First-principles data

## PbGe2Si3N8 in #6
PBEsol results
remark: without LO-TO splitting
ω_max(Γ): 963 cm^-1

## ordered Hf0.75Zr0.25O2 in #25, (100) plane strained biaxially by +1.5%
PBEsol results
longest Zr–X distance (X = first-shell neighbor): 2.083 Å
strain perpendicular to the (100) plane: -1.149 %

## AlGa2ScO6 in #146
r2SCAN results
remark: doubtful: it includes the strain energy of another functional's geometry
ΔHf: -2.82 eV/atom

## Au in Fm-3m
PBEsol results
V/N: 17.0 Å³ per atom
experiment: volume = 16.96 Å³/atom (diffraction)

## Hf3SnO8 in P-4m2
PBEsol results
V/N: 11.1 Å³ per atom

## AlGaIn2As4 in #115
B3PW91 results
calculated direct band gap: 1.366 eV

## Ta2ScLuO8 in #3, uniaxially strained by +1.5% along [001]
PBE results
calculated band gap: 4.01 eV

## Ni3Co2Si10 in #139
PBEsol results
V/N: 12.7 Å³ per atom

## ordered Mg0.2Zn0.8O in #186
MACE-MPA-0 (machine-learned potential) results
V/N: 12.4 Å³ per atom

## fluorite-type CoSi2, at 6 GPa
PBEsol results
lowest optical phonon frequency at Γ (imaginary shown as negative): 361.1 cm^-1

## CuPt-ordered InP0.5As0.5 in #160
MACE-MPA-0+D3(BJ) (machine-learned potential) results
V/N: 27.2 Å³ per atom

## Mo in #229
PBE results
bulk modulus B: 265 GPa
experiment: bulk modulus = 261 GPa (bcc)